DFT results

Formula, Space group, System, Functional, Remark, Result, experiment
tetragonal CaNbO3, I4/mcm, -, DFT-r2SCAN, -, ρ_calc 4.862 g/cc; avg. NN distance r_NN 2.112 Å; lattice parameter along the a axis 5.536 Å; unit cell dimension c 8.066 Å; mean distance d_avg of the 12 nearest atoms from the Ca site 2.812 Å, -
ScZrRhCu, F-43m, +2.25% biaxial strain in the (001) plane, DFT-HSE06, -, V/N 17.7 A^3/atom, -
monoclinic YLu3Sb2S2, Cm, -, optPBE-vdW, doubtful: it includes the strain energy of another functional's geometry, E_f -1.49 eV atom⁻¹, -
tetragonal ordered Mg0.5Cd0.5S, I-42d, -, AM05, -, V/N 24.2 A^3/atom, -
cubic NiSi, P213, cell parameters taken from NiGe, DFT-r2SCAN, without LO-TO splitting, top zone-centre optical mode 311 cm-1, "NiSi (Pnma): highest zone-centre phonon 398 cm⁻¹ (film, Raman scattering at room temperature)"
tetragonal ordered Hg0.4Zn0.6S0.8Se0.2, I-4m2, -, PET-MAD-S 1.6 (machine-learned potential), without LO-TO splitting, top zone-centre optical mode 306 cm-1, -
rhombohedral SrCaBiI, R3m, -, HSE12s, -, computed lowest direct bandgap 1.594 eV, -
monoclinic ordered BeZn0.5Cd0.5Te2, Pc, -, DFT-PBEsol, -, B_0 52 GPa, -
InGa7Se6S2, P3m1, at 1 GPa, MS2, -, computed lowest direct bandgap 1.314 eV, -
tetragonal ordered BaMg0.25Zn0.75Ge, I-42m, -, DFT (LDA), doubtful: it includes the strain energy of another functional's geometry, E_f -0.52 eV atom⁻¹, -
Al3PAs2, P3m1, +1% uniaxial strain along [1-100], DFT-PBEsol, -, "minimum optical phonon frequency ω_min at the Γ point (imaginary modes negative) 64.71 cm-1; directionally averaged lattice thermal conductivity κ_L at 300 K 45.84 W m⁻¹ K⁻¹; κ_L perpendicular to c at 300 K 50.93 W m⁻¹ K⁻¹; lattice thermal conductivity in the c direction at 300 K 35.66 W m⁻¹ K⁻¹; isotopically pure lattice thermal conductivity κ_pure at 300 K, averaged over x, y and z 45.84 W m⁻¹ K⁻¹", -
TiMnRhSi, F-43m, -, optB88-vdW, -, V/N 12.8 A^3/atom, -
orthorhombic Zr2CdN, Cmcm, -, DFT-HSE06, without LO-TO splitting, top zone-centre optical mode 536 cm-1, -
trigonal LiZrSe2, P-3m1, +1.5% uniaxial deformation along [0001], HSEsol, -, density of states within about 0.2 eV of the Fermi energy 0.343 states/eV per atom; ⟨v_F⟩ 6.078 10⁵ m/s; E_strain 1.253 meV atom⁻¹; stress along the uniaxial loading direction (positive for tension) 1.294 GPa, -
Ta2Nb2C3, R3m, -, optPBE-vdW, -, density of states within about 0.2 eV of the Fermi energy 0.358 states/eV per atom, -
MgCdPt2O6, R3, -, WC, -, computed lowest direct bandgap 0.971 eV, -